WO3 in Cmcm, No. 63 / PBE / lattice parameter a: 5.512 Å / lattice parameter b: 5.537 Å / cell parameter along the c axis: 7.537 Å
AuAg2 in P-3m1, No. 164 / PBEsol (remark: doubtful) / near-Fermi-level density of states (DOS, window half-width ≈ 0.4 eV): 0.270 states/eV per atom
Cd2SeTe in P3m1, No. 156, (11-20) slab, slab thickness = 6.6 Å / HSEsol / CBM depth below vacuum: 3.59 eV
B1 MnO, (110) slab, slab thickness = 9.4 Å / PW91 (remark: not the ground state) / near-Fermi-level density of states (DOS, window half-width ≈ 0.2 eV): 0.581 states/eV per atom / spin polarization around the Fermi energy: 20.37 % / max. atomic spin moment m_s: 4.253 μ_B
Ca2SnGe2 in P4/mbm, No. 127 / AM05 / near-Fermi-level density of states (DOS, window half-width ≈ 0.4 eV): 0.403 states/eV per atom
BiSbSe2Te in R3m, No. 160, atomically thin sheet, 3-layer / r2SCAN+D3(BJ) / CBM depth below vacuum: 4.68 eV
TaNb in Cmmm, No. 65, (010) slab, slab thickness = 7.0 Å / PBE (remark: doubtful: it includes the strain energy of another functional's geometry) / surface energy: 2.19 J m⁻²
wurtzite ZnSe in P63mc, (10-10) surface, 10.3 Å film / HSE06@PBE / theoretical band-gap energy: 2.73 eV [observed: bulk ZnSe (P63mc): band gap 2.79 eV (single crystal, 295 K, photoconductivity maximum)]